Crystal & Symmetry & Case & experiment & Theory & Remark & Result \\
\hline
TiSn$_{4}$S$_{2}$Se$_{8}$ & P3m1 & - & - & HSEsol+SOC & - & theoretical maximum gap around the Fermi energy 0.547 eV; theoretical HOMO-LUMO energy gap ΔE$_{HL}$ 0.547 eV \\
CsFeS$_{2}$O$_{8}$ & P$\bar{3}$ & $\mathrm{V_{S}}^{×}$, 36-atom cell & - & optPBE-vdW & not the ground state & theoretical maximum gap around the Fermi energy 0.683 eV; theoretical HOMO-LUMO energy gap ΔE$_{HL}$ 0.683 eV \\
β-cadmium oxalate & - & $\mathrm{Si_{C}}$, 8.33% Si & - & TPSSh & - & theoretical maximum gap around the Fermi energy 3.645 eV; theoretical HOMO-LUMO energy gap ΔE$_{HL}$ 3.645 eV \\
ordered Hf$_{0.75}$Ti$_{0.25}$O$_{2}$ & P$\bar{4}$3m & - & - & TASK & - & theoretical maximum gap around the Fermi energy 4.358 eV; theoretical HOMO-LUMO energy gap ΔE$_{HL}$ 4.358 eV \\
Zn$_{2}$Ti$_{3}$O$_{8}$ & C2/m & $\mathrm{Sb_{Zn}}$, 1 in 4 & - & HSE06 & doubtful: two programs disagree under PBEsol & theoretical maximum gap around the Fermi energy 1.322 eV; net magnetic moment of the simulation cell (spin only) 1 μ_B; maximum local spin moment 0.359 μ_B \\
CdZnSeTe & I2$_{1}$2$_{1}$2$_{1}$ & $\mathrm{Te_{Zn}}^{×}$, 32-atom cell & - & r2SCAN & - & theoretical maximum gap around the Fermi energy 0.851 eV; theoretical HOMO-LUMO energy gap ΔE$_{HL}$ 0.851 eV \\
A-type promethium sesquioxide & - & $\mathrm{V_{Pm}}^{×}$, 30-atom cell & - & r2SCAN & 4f levels left out; 4f moments left out & theoretical maximum gap around the Fermi energy 3.909 eV; theoretical HOMO-LUMO energy gap ΔE$_{HL}$ 0.359 eV \\
Sr$_{2}$H$_{3}$B$_{5}$O$_{11}$ & C2 & - & - & LDA & - & theoretical maximum gap around the Fermi energy 5.360 eV; theoretical HOMO-LUMO energy gap ΔE$_{HL}$ 5.360 eV \\
Cs$_{2}$NaFeBr$_{6}$ & I4/mmm & - & - & HSE06 & not the ground state & theoretical maximum gap around the Fermi energy 2.176 eV; theoretical HOMO-LUMO energy gap ΔE$_{HL}$ 2.176 eV; maximum local spin moment 4.036 μ_B \\
SrGa$_{4}$O$_{7}$ & C2/c & - & - & HISS & - & theoretical maximum gap around the Fermi energy 5.346 eV; theoretical HOMO-LUMO energy gap ΔE$_{HL}$ 5.346 eV \\
Ga$_{2}$TaSbO$_{8}$ & Cmmm & $\mathrm{V_{O}}^{×}$ (next to 1 Ga, 1 Sb and 1 Ta), 24-atom cell & - & RS-DDH & - & theoretical maximum gap around the Fermi energy 3.242 eV; theoretical HOMO-LUMO energy gap ΔE$_{HL}$ 3.242 eV \\
Ba3FeO4 & R-3c & Ga substituting for Fe, 1 in 4 & - & HSE06 & - & theoretical maximum gap around the Fermi energy 2.245 eV; theoretical HOMO-LUMO energy gap ΔE$_{HL}$ 0.000 eV; maximum local spin moment 3.512 μ_B \\
YAG (yttrium aluminum garnet) & Ia$\bar{3}$d & $\mathrm{Zr_{Y}}$, 1 in 12 & undoped Y3Al5O12 (garnet, Ia-3d): optical gap 6.2 eV (approximate, ultraviolet absorption) & HSE06 & - & theoretical maximum gap around the Fermi energy 4.545 eV; theoretical HOMO-LUMO energy gap ΔE$_{HL}$ 1.686 eV; net magnetic moment of the simulation cell (spin only) 1 μ_B; maximum local spin moment 0.484 μ_B \\
Rb$_{2}$VF$_{4}$ & I4/mmm & $\mathrm{v_{F}}^{×}$ (next to 1 V), 28-atom cell & - & PBEsol & - & theoretical maximum gap around the Fermi energy 0.373 eV; theoretical HOMO-LUMO energy gap ΔE$_{HL}$ 0.373 eV \\
Pb$_{2}$CdSn$_{2}$S$_{5}$ & C2/m & $\mathrm{S_{i}}^{×}$, 30-atom cell & - & r2SCAN & - & theoretical maximum gap around the Fermi energy 0.399 eV; theoretical HOMO-LUMO energy gap ΔE$_{HL}$ 0.399 eV \\
ordered Cd$_{0.25}$Zn$_{0.75}$Se & P$\bar{4}$m2 & $\mathrm{Sb_{Se}}$ (next to 4 Zn), 1 in 16 & Cd0.25Zn0.75Se (alloy, F-43m): band gap 2.46 eV (film, 15 K, photoluminescence) & LDA & - & theoretical maximum gap around the Fermi energy 0.416 eV; theoretical HOMO-LUMO energy gap ΔE$_{HL}$ 0.000 eV \\
willemite (zinc silicate) & - & $\mathrm{Ga_{Zn}}$ (site 2 of 2), 1 in 12 & undoped Zn2SiO4 (willemite, R-3): band gap 5.4 eV & HSE06 & - & theoretical maximum gap around the Fermi energy 4.517 eV; theoretical HOMO-LUMO energy gap ΔE$_{HL}$ 0.000 eV \\
Cd$_{2}$ZnS$_{2}$Te & P3m1 & $\mathrm{V_{Cd}}^{×}$ (site 1 of 4), 36-atom cell & - & HSE06 & doubtful: a missing or small moment may come from starting with too little spin, or none & theoretical maximum gap around the Fermi energy 1.515 eV; net magnetic moment of the simulation cell (spin only) 0.000 μ_B; maximum local spin moment 0.031 μ_B \\
Li$_{3}$MoO$_{3}$F$_{3}$ & R3 & $\mathrm{V_{Li}}^{×}$ (site 2 of 3), 40-atom cell & - & LDA & - & theoretical maximum gap around the Fermi energy 3.871 eV; theoretical HOMO-LUMO energy gap ΔE$_{HL}$ 0.000 eV \\
AgAlSe2 & R-3m & - & AgAlSe2 (I-42d): band gap 2.55 eV & DD-PBE0 & - & theoretical maximum gap around the Fermi energy 1.633 eV; theoretical HOMO-LUMO energy gap ΔE$_{HL}$ 1.633 eV \\
Pd$_{2}$GeO$_{6}$ & - & sheet & - & HISS & - & theoretical maximum gap around the Fermi energy 4.277 eV; theoretical HOMO-LUMO energy gap ΔE$_{HL}$ 4.277 eV \\
ordered AlP$_{0.75}$As$_{0.25}$ & Amm2 & $\mathrm{V_{P}}^{×}$ (site 3 of 4), 32-atom cell & - & B3PW91 & doubtful: a hybrid seldom loses a moment, so this one has probably kept a false state from its start & theoretical maximum gap around the Fermi energy 1.371 eV; theoretical HOMO-LUMO energy gap ΔE$_{HL}$ 0.000 eV; net magnetic moment of the simulation cell (spin only) 0.000 μ_B; maximum local spin moment 0.000 μ_B \\
CaH2O2 & P-3m1 & neutral O interstitial, 45-atom cell & - & optB88-vdW & - & theoretical maximum gap around the Fermi energy 3.944 eV; theoretical HOMO-LUMO energy gap ΔE$_{HL}$ 3.944 eV \\
InGa$_{4}$Al$_{2}$P$_{7}$ & R3m & - & - & HSE06 & - & theoretical maximum gap around the Fermi energy 1.929 eV; theoretical HOMO-LUMO energy gap ΔE$_{HL}$ 1.929 eV \\